Al3Cu3Pt4 [P1, #1], neutral platinum vacancy (next to 3 Al, 5 Cu and 3 Pt), supercell size: 30 atoms, reference: pure elements
functional: r2SCAN+SOC
remark: doubtful: it includes the strain energy of another functional's geometry
ΔEf: 2.07 eV

ZrSnSSe3 [Pm], sheet, 2 layers
functional: rev-vdW-DF2
directionally averaged hole effective mass (harmonic mean): 0.285 m_0

Y3BiTe2 [C2/m]
functional: PET-OMat-S (machine-learned potential)
Hill shear modulus: 23.04 GPa
Young's modulus E in the Hill approximation: 60.84 GPa
VRH Poisson's ratio: 0.321
vL (polycrystal): 3.609 km/s
transverse elastic wave velocity in the polycrystal: 1.855 km/s
Debye temperature from elastic constants: 198.6 K

Nb4BaO6 [P4/mmm, #123]
functional: TM
electronic density of states near the Fermi level (within about 0.4 eV): 0.260 states/eV per atom

h-yttrium indate, tantalum substituting for yttrium (site 2 of 2), 1-in-6 replacement
functional: DFT (PBEsol)
calculated largest gap near EF: 1.738 eV
calculated E_LUMO − E_HOMO: 0.000 eV
experimental value: undoped YInO3 (P63cm): band gap = 3.8 eV (powder, diffuse reflectance edge)

CuHf3 [P4/mmm, #123], (110) facet, t_film = 4.4 Å
functional: r2SCAN meta-GGA
work function Φ: 4.01 eV

2H-tungsten telluride, 2D form, 1 layer thick
functional: DFT-LDA
electron affinity χ: 3.94 eV

3R β-CuCNS [R3m], V substituting for Cu, 6.25% V
functional: HSE12s
calculated E_LUMO − E_HOMO: 1.920 eV
total spin magnetic moment of the cell: 4 μ_B
maximum local spin moment: 2.949 μ_B

SnAgBaNaS4 [I-4, #82], arsenic substituting for sulfur, 6.25% As-doped
functional: DFT (PBEsol)
total spin magnetic moment of the cell: 0.999 μ_B
maximum local spin moment: 0.215 μ_B

MgSc3N [P1], S substituting for N (site 2 of 2), 1 in 6
functional: OFR2
electronic density of states near the Fermi level (within about 0.4 eV): 0.914 states/eV per atom

Ni3PtZr2Si4 [P-4m2, #115]
functional: DFT (PBEsol)
electronic density of states near the Fermi level (within about 0.4 eV): 0.460 states/eV per atom

HfCa3Sr3O8 [C2/m, #12]
functional: mBJ
electron effective mass m*: 0.84 m_0

Sn6Cu5Au [R-3, #148]
functional: r2SCAN meta-GGA
volume: 19.3 A^3/atom

PtVB [Cmcm, #63], (001) facet, t_film = 7.3 Å
functional: r2SCAN meta-GGA
work function Φ: 4.55 eV

Sc4AsTe4 [C2/m], (010) surface, 6.0 Å film
functional: HSE06 hybrid DFT
work function Φ: 3.97 eV

PbNa2GeCl6 [R3, #146]
functional: rVV10
remark: doubtful: it includes the strain energy of another functional's geometry
heat of formation: -1.50 eV per atom

TiWNi2Si2 [P21/m], (010) surface, 3.6 Å film
functional: HISS
work function Φ: 4.61 eV

Cd3Mg2Se5 [Cm, #8], antimony substituting for selenium (site 1 of 5), 1-in-15 replacement
functional: r2SCAN+D3(BJ)
remark: doubtful: it includes the strain energy of another functional's geometry
substitutional energy: 2.86 eV

Ir2SrGe2 [I4/mmm, #139], platinum substituting for iridium, 1-in-10 replacement
functional: r2SCAN meta-GGA
substitutional energy: -0.12 eV

MnCo3Se4 [P-43m], Fe substituting for Mn, 1 in 4
functional: optPBE-vdW
electronic density of states near the Fermi level (within about 0.4 eV): 0.973 states/eV per atom
DOS spin polarization near EF: -4.07 %
maximum local spin moment: 1.538 μ_B

Zn3Ni4Ge [I4/mmm, #139], (100) facet, t_film = 3.8 Å
functional: HISS
calculated bandgap energy: 0.00 eV

Pd3V2 [P21/m, #11]
functional: DFT (PBEsol)
cell length a: 4.727 Å
b-axis lattice constant: 4.334 Å
lattice constant c: 7.144 Å
mass per unit volume: 10.13 g/cc
mean distance to the closest neighbouring atom: 2.638 Å
mean interatomic distance between palladium and its 12 nearest neighbouring atoms: 2.696 Å

Mg2SSe [Pmmn, #59], (100) facet, t_film = 5.6 Å
functional: DFT (PBEsol)
γ_surf: 1.04 J/m²

Sr2Zn4Ga3Ge [C222], neutral Ge-on-Ga antisite (4-fold site), 30-atom cell, from the pure elements
functional: DFT (PBEsol)
ΔEf: -0.01 eV

Cd2CaCs2S4 [C2/m, #12], neutral cadmium vacancy, simulation box of 36 atoms
functional: DFT (PBEsol)
remark: doubtful: it relaxed to a cell whose proportions differ from the given one's by over 8%
total spin magnetic moment of the cell: 1.347 μ_B
maximum local spin moment: 0.410 μ_B

SiO2 [P1], V substituting for Si (site 2 of 4), 1 in 16
functional: DFT (PBEsol)
total spin magnetic moment of the cell: 1 μ_B
maximum local spin moment: 0.748 μ_B

Pb4S3Se [Cmmm], Bi substituting for Pb (next to 5 S and 1 Se), 1 in 16
functional: HSE06 hybrid DFT
substitutional energy: 1.23 eV

InNb3 [P4/mmm, #123], (110) facet, t_film = 7.2 Å
functional: r2SCAN meta-GGA
electronic density of states near the Fermi level (within about 0.2 eV): 0.945 states/eV per atom

Cd4ZnS4Se [P1, #1]
functional: HSE06 hybrid DFT
volume: 24.9 A^3/atom

CoV3 [Pm-3n, #223], rhodium substituting for cobalt, 1-in-8 replacement
functional: AM05
electronic density of states near the Fermi level (within about 0.4 eV): 1.063 states/eV per atom

InAg7 [Fm-3m, #225], lead substituting for indium, 1-in-4 replacement
functional: BEEF-vdW
electronic density of states near the Fermi level (within about 0.4 eV): 0.247 states/eV per atom

BeMgSi2As4 [I-4, #82], neutral silicon vacancy (site 2 of 2), simulation box of 64 atoms
functional: DFT (PBEsol)
remark: doubtful: the moment doesn't fit the electron count, so bands are partly filled on this k-mesh
total spin magnetic moment of the cell: 0.693 μ_B
maximum local spin moment: 0.049 μ_B